Computed values

r2SCAN predicts that the Mn-Co compound MnCo₃ (R3̄m, no. 166) has a D(E) averaged from about 0.2 eV below to about 0.2 eV above E_F of 0.578 states/eV per atom, a mean carrier speed at the Fermi energy of 4.844 10⁵ m/s, a spin polarization around the Fermi energy of -48.31 % and a maximum local spin moment of 3.301 Bohr magnetons. Measurements on Co0.75Mn0.25 (alloy, Fm-3m) find an ordered moment of 0.6 μB (for Co, average moment).

LDA gives the Pt-Ni-Al compound PtNi₃Al₄ (P4/mmm, no. 123) a D(E) averaged from about 0.2 eV below to about 0.2 eV above E_F of 0.403 states/eV per atom.

TPSS predicts that dhcp Pd has a D(E) averaged from about 0.2 eV below to about 0.2 eV above E_F of 2.222 states/eV per atom and a mean carrier speed at the Fermi energy of 2.324 10⁵ m/s.

LDA gives CuSnO2 (P4mm) (on the lattice of CdSnO2) a D(E) averaged from about 0.2 eV below to about 0.2 eV above E_F of 0.434 states/eV per atom and a mean carrier speed at the Fermi energy of 3.181 10⁵ m/s.

r2SCAN gives ZrTiVSi3 (Amm2) (+0.75% shear strain between [001] and [010]) a D(E) averaged from about 0.2 eV below to about 0.2 eV above E_F of 0.417 states/eV per atom, a strain energy E_s of 0.305 meV/atom and a shear stress τ of 0.845 GPa.

TPSS predicts that titanium niobium carbide (Ti₃Nb₃C₄) (P3̄m1, no. 164) has a D(E) averaged from about 0.2 eV below to about 0.2 eV above E_F of 0.442 states/eV per atom.

r2SCAN predicts that the Fe-Pd compound FePd₃ (P4/mmm, no. 123) (remark: not the ground state) has a D(E) averaged from about 0.2 eV below to about 0.2 eV above E_F of 0.660 states/eV per atom, a mean carrier speed at the Fermi energy of 5.317 10⁵ m/s, a spin polarization around the Fermi energy of -51.21 % and a maximum local spin moment of 3.319 Bohr magnetons. Experiment gives FePd3 (ordered AuCu3 type, Pm-3m) an ordered moment of 2.73 μB (for Fe).

rSCAN predicts that C15 Al₂Y (same cell size and shape as LuAl₂) has a D(E) averaged from about 0.2 eV below to about 0.2 eV above E_F of 0.588 states/eV per atom.

r2SCAN+rVV10 predicts that cubic CTa (-3% biaxial strain parallel to (001)) has a D(E) averaged from about 0.2 eV below to about 0.2 eV above E_F of 0.283 states/eV per atom, a mean carrier speed at the Fermi energy of 10.53 10⁵ m/s, a strain energy E_s of 61.94 meV/atom and a half-trace of the in-plane stress tensor (compression negative) of -31.79 GPa.

PW91 predicts that Cd2BiCl (R3m) has a D(E) averaged from about 0.2 eV below to about 0.2 eV above E_F of 0.213 states/eV per atom and a mean carrier speed at the Fermi energy of 3.889 10⁵ m/s.

PBEsol predicts that ordered Ba₀.₅Ca₀.₅MnBi₂ (P4mm, no. 99) (+1% biaxial strain parallel to (100)) (remark: not the ground state; doubtful) has a D(E) averaged from about 0.2 eV below to about 0.2 eV above E_F of 0.684 states/eV per atom.

RPBE gives barium nickel sulfide (BaNiS₂) (P4/nmm, no. 129) (remark: doubtful) a D(E) averaged from about 0.2 eV below to about 0.2 eV above E_F of 0.483 states/eV per atom.

r2SCAN gives MoN (F-43m) a D(E) averaged from about 0.2 eV below to about 0.2 eV above E_F of 1.052 states/eV per atom, a mean carrier speed at the Fermi energy of 3.794 10⁵ m/s and a relative energy E_rel vs. the WC-type polymorph of 283.7 meV/atom.

PBE predicts that the La-Mn-Zn compound LaMnZn₂ (P4/mmm, no. 123) (-3% strain along the [100] axis, no transverse cell relaxation) has a D(E) averaged from about 0.2 eV below to about 0.2 eV above E_F of 0.751 states/eV per atom, a spin polarization around the Fermi energy of -6.16 % and a maximum local spin moment of 3.276 Bohr magnetons.

PBE gives PtAgCu3 (R3m) a D(E) averaged from about 0.2 eV below to about 0.2 eV above E_F of 0.334 states/eV per atom.

optB88-vdW gives FeB-type SiTi (Pnma, no. 62) (+1.5% biaxial strain parallel to (001)) a D(E) averaged from about 0.2 eV below to about 0.2 eV above E_F of 0.322 states/eV per atom.

PBEsol predicts that niobium phosphide (NbP) (Pnma, no. 62) has a D(E) averaged from about 0.2 eV below to about 0.2 eV above E_F of 0.386 states/eV per atom.

PBEsol gives tungsten rhenium sulfide (WReS₄) (P6̄m2, no. 187) a D(E) averaged from about 0.2 eV below to about 0.2 eV above E_F of 0.609 states/eV per atom and a maximum local spin moment of 0.000 Bohr magnetons.

PBEsol gives Ni2AgSn (Fm-3m) (+1.5% uniaxial strain along [111]) a D(E) averaged from about 0.2 eV below to about 0.2 eV above E_F of 0.554 states/eV per atom, a mean carrier speed at the Fermi energy of 6.242 10⁵ m/s, a strain energy E_s of 1.857 meV/atom and a tension-positive uniaxial stress of 2.779 GPa.

PBE gives CCo₂FeSn (P4/mmm, no. 123) (strained +3.38% in shear between [001] and [110]) a D(E) averaged from about 0.2 eV below to about 0.2 eV above E_F of 0.691 states/eV per atom, a spin polarization around the Fermi energy of 3.93 %, a maximum local spin moment of 1.287 Bohr magnetons, a strain energy E_s of 2.976 meV/atom and a shear stress τ of 2.326 GPa.

PBEsol gives gold antimonide (AuSb₂) (Fm3̄m, no. 225) a D(E) averaged from about 0.2 eV below to about 0.2 eV above E_F of 0.329 states/eV per atom and a mean carrier speed at the Fermi energy of 11.19 10⁵ m/s.

PBE predicts that the Li-Ga compound Li₃Ga (Fm3̄m, no. 225) has a D(E) averaged from about 0.2 eV below to about 0.2 eV above E_F of 0.398 states/eV per atom and a mean carrier speed at the Fermi energy of 8.162 10⁵ m/s.

LAK predicts that ordered W₀.₅Mo₀.₅N (Pmm2, no. 25) has a D(E) averaged from about 0.2 eV below to about 0.2 eV above E_F of 0.501 states/eV per atom and a mean carrier speed at the Fermi energy of 5.744 10⁵ m/s.

PBEsol gives tungsten carbide (WC) (Cmcm, no. 63) (same cell size and shape as WB) a D(E) averaged from about 0.2 eV below to about 0.2 eV above E_F of 0.445 states/eV per atom and a mean carrier speed at the Fermi energy of 6.224 10⁵ m/s.